CsCl-type cesium bromide [Pm-3m, #221] / PBEsol (remark: without LO-TO splitting) / highest zone-center phonon frequency 69 cm-1; vs experimental value: highest zone-centre phonon 76.39 cm⁻¹ (measured phonon dispersion)
HfTiN [Pmn2_1, #31] / r2SCAN (remark: without LO-TO splitting) / highest zone-center phonon frequency 585 cm-1
cubic Laves phase Au2Bi, under 6 GPa / PET-OMAD-S (machine-learned potential) (remark: without LO-TO splitting) / highest zone-center phonon frequency 211 cm-1
PbSnTe2 [R-3m, #166] / PBEsol (remark: without LO-TO splitting) / highest zone-center phonon frequency 110 cm-1; vs experimental value: Pb0.5Sn0.5Te (alloy, cubic rocksalt, Fm-3m): highest zone-centre phonon 41.13 cm⁻¹ (300 K, inelastic neutron scattering)
B2 LaCd / PBEsol (remark: without LO-TO splitting) / highest zone-center phonon frequency 104 cm-1
LiCu2Ge [Fm-3m] / PBEsol (remark: without LO-TO splitting) / highest zone-center phonon frequency 410 cm-1
Hf3MoN4 [P-6m2, #187] / PBEsol (remark: without LO-TO splitting) / highest zone-center phonon frequency 635 cm-1
AgAl3 [I4/mmm] / PET-OMAD-S (machine-learned potential) (remark: without LO-TO splitting) / highest zone-center phonon frequency 276 cm-1
AgCu2Ge [Fm-3m, #225] / PBEsol (remark: without LO-TO splitting) / highest zone-center phonon frequency 175 cm-1
LiHgN [F-43m] / LDA (remark: without LO-TO splitting) / highest zone-center phonon frequency 291 cm-1
WMoCSi [P3m1, #156] / PBEsol (remark: without LO-TO splitting) / highest zone-center phonon frequency 616 cm-1
BN [F-43m] / PBE (remark: without LO-TO splitting) / highest zone-center phonon frequency 1026 cm-1; vs experimental value: highest zone-centre phonon 1056 cm⁻¹ (zinc blende (cubic), Raman scattering)